formula & space group & theory & compression modulus [GPa] & measured \\
\hline
orthorhombic Y₆PdZn₅ & Immm & r²SCAN & 70 & - \\
orthorhombic perovskite NaOsO₃ & - & r²SCAN & 167 & bulk modulus = 152 GPa (orthorhombic perovskite, synchrotron XRD compression to 41 GPa) \\